First-principles data

## ordered In₀.₅Ga₀.₅P (R3m, rhombohedral), Sn dopant on an In site (SnIn) (site 1 of 2), sublattice concentration 1/8
GGA-PBEsol results
a: 4.011 Å
lattice constant c: 39.45 Å
average distance from the dopant site to its 4 nearest neighbors: 2.532 Å
lattice volume change on a per-atom basis: 0.844 %

## TiVGe₂Si₂ (C2, monoclinic)
GGA-PBEsol results
a: 4.774 Å
cell length b: 8.254 Å
lattice constant c: 4.888 Å
D_calc: 5.924 g/cm³
average distance from each atom to its closest neighbor: 2.532 Å
interaxial angle β in the conventional cell: 119.1 deg

## NiSi (nickel silicide) (Pmmn, orthorhombic)
r²SCAN results
a: 2.990 Å
cell length b: 3.251 Å
lattice constant c: 4.663 Å
measured: a = 3.021 Å (synchrotron powder XRD, on the paper's own axes)

## ordered Ga₀.₂Al₀.₈P (Imm2, orthorhombic)
r²SCAN results
a: 3.872 Å
cell length b: 19.35 Å
lattice constant c: 5.472 Å
D_calc: 2.693 g/cm³
average distance from each atom to its closest neighbor: 2.369 Å
minimum atomic pair distance r_min: 2.368 Å

## In₂AlSb₂As (P3m1, trigonal)
GGA-PBEsol results
a: 4.429 Å
lattice constant c: 10.81 Å

## TiZrCN (R3m, rhombohedral), Sn dopant on a Ti site (SnTi), 25% Sn doping
r²SCAN results
a: 3.211 Å
lattice constant c: 15.62 Å
average distance from the dopant site to its 6 nearest neighbors: 2.264 Å
lattice volume change on a per-atom basis: 3.430 %

## Pt4SSe7 (Pm), As substituting for Se (site 5 of 5), 7.14% As
r²SCAN+rVV10 results
a: 5.066 Å
cell length b: 7.462 Å
lattice constant c: 6.457 Å
average distance from the dopant site to its 3 nearest neighbors: 2.507 Å
lattice volume change on a per-atom basis: -3.104 %

## Mg₅Zn₂O₇ (magnesium zinc oxide) (C2/m, monoclinic), Cu dopant on a Mg site (CuMg) (site 1 of 3), 20% Cu doping
GGA-PBE results
a: 10.07 Å
cell length b: 3.060 Å
lattice constant c: 8.948 Å
average distance from the dopant site to its 6 nearest neighbors: 2.171 Å
lattice volume change on a per-atom basis: 0.656 %

## ordered Ga₀.₈Al₀.₂As (R3m, rhombohedral)
GGA-PBEsol results
a: 4.024 Å
lattice constant c: 49.23 Å

## ordered AlAs₀.₈₇₅Sb₀.₁₂₅ (C2, monoclinic), Sn dopant on an Al site (SnAl) (site 2 of 4), sublattice concentration 1/16
r²SCAN results
a: 12.94 Å
cell length b: 5.776 Å
lattice constant c: 11.52 Å
average distance from the dopant site to its 4 nearest neighbors: 2.712 Å
lattice volume change on a per-atom basis: 1.633 %

## YCI, ultrathin sheet
GGA-PBE results
a: 3.902 Å
cell length b: 7.315 Å
out-of-plane distance between the outermost atoms: 6.953 Å

## CaCu5-type LaNi₅ (P6/mmm, hexagonal)
GGA-PBEsol results
a: 4.913 Å
lattice constant c: 3.921 Å
measured: a = 5.013, c = 3.987 Å (diffraction)